Simulation summary

HSE gives Cs2MgPbCl6 [Fm-3m, no. 225] a volume per atom of 31.1 A^3/atom.
r²SCAN predicts that LiGdPtGe2 [I-4m2, no. 119] has a frequency of the lowest Γ-point optical mode (negative values denote imaginary frequencies) of 83.69 1/cm.
Experiment gives PdSn (Pnma) a volume of 18.74 Å³/atom (diffraction). rev-vdW-DF2 predicts that MnP-type PdSn has a volume per atom of 20.5 A^3/atom.
SevenNet-0 (machine-learned potential) gives Ca2MgPd2 [Immm, no. 71] (remark: without LO-TO splitting) a highest optical phonon frequency at Γ of 263 1/cm.
HSE gives ZrTiPbO2 [Cmcm, no. 63] a volume per atom of 16.0 A^3/atom.
HSE predicts that PbCdSn2Se4 [P2/m, no. 10] (biaxial ε∥ = +1.6%, (001) plane) has a calculated bandgap of 0.00 eV.
SCAN+rVV10 predicts that ScIn3O4Cl2Br2 [Fmm2, no. 42] (remark: doubtful: it includes the strain energy of another functional's geometry) has an E_f of -2.03 eV per atom.
vdW-DF3-opt1 predicts that ordered Ga0.75Al0.25Sb0.25As0.75 [Pmm2, no. 25] (remark: doubtful: it includes the strain energy of another functional's geometry) has an E_f of -0.29 eV per atom.
AM05 predicts that TiNbCN [R-3m, no. 166] has an average DOS within approximately ±0.2 eV of the Fermi level of 0.353 states/eV per atom.
mBEEF gives YTiB4 [Immm, no. 71] an E_f of -0.69 eV per atom.
In experiments on CsPbCO3F (P-6m2), the volume is 18.35 Å³/atom (293 K, diffraction). GGA-PBEsol predicts that CsPbCO3F [P-6m2, no. 187] has a volume per atom of 17.7 A^3/atom.
GFN1-xTB (tight binding) gives In2Al2NP3 [Pmm2, no. 25] (remark: without LO-TO splitting) a highest optical phonon frequency at Γ of 450 1/cm.